{"compound": "ScNdSb", "space_group": "No. 139", "method": "GGA-PBEsol", "calculated band gap [eV]": 0.00}
{"compound": "Cr2Ti2CN3", "space_group": "No. 35", "system": "under uniaxial strain of +0.5% in the [001] direction", "method": "PBEsol+DMFT", "calculated band gap [eV]": 0.00}
{"compound": "AlIn2GaN4", "space_group": "No. 123", "system": "keeping the ScIn2AlN4 lattice", "method": "HSE06", "calculated band gap [eV]": 0.00}
{"compound": "Sr2ScAuO6", "space_group": "Fm-3m", "method": "HSE06", "calculated band gap [eV]": 3.15}
{"compound": "CoCa8", "space_group": "No. 225", "system": "under uniaxial strain of -1.5% in the [110] direction", "method": "HSE12s", "calculated band gap [eV]": 0.00}
{"compound": "Mg2CdHf", "space_group": "No. 123", "method": "HSE06", "calculated band gap [eV]": 0.00}
{"compound": "Ru3TiCN3", "space_group": "No. 156", "system": "keeping the TiNb3CN3 lattice", "method": "r²SCAN", "calculated band gap [eV]": 0.00}
{"compound": "Cu4KS3", "space_group": "No. 123", "method": "HSE06", "calculated band gap [eV]": 0.00, "experiment": "band gap 0 eV (metallic, no gap)"}
{"compound": "Zn5Ag", "space_group": "No. 189", "method": "HSE12s", "calculated band gap [eV]": 0.00}
{"compound": "Sr2AuO2I", "space_group": "R-3m", "system": "on the lattice of Ba2AuO2I", "method": "HSE03", "calculated band gap [eV]": 3.45}
{"compound": "zirconium molybdate", "space_group": "No. 164", "system": "under uniaxial strain of +1% in the [1-100] direction", "method": "HSE06+D3", "calculated band gap [eV]": 4.72}
{"compound": "Zr3Co4Ge2Si2", "space_group": "Immm", "method": "HISS", "calculated band gap [eV]": 0.00}
{"compound": "Ti3Mo13", "space_group": "Amm2", "method": "r²SCAN", "calculated band gap [eV]": 0.00}
{"compound": "Ge3Si3N8", "space_group": "C2", "system": "on the lattice of Sn3Si3N8", "method": "evGW@r2SCAN", "calculated band gap [eV]": 3.29}
{"compound": "PbV4C2As", "space_group": "No. 187", "method": "r²SCAN", "calculated band gap [eV]": 0.00}
{"compound": "Nb2FeS6", "space_group": "No. 8", "system": "Cm configuration, 67% heteroatomic pairs", "method": "HSE06+D3(BJ)", "calculated band gap [eV]": 1.78}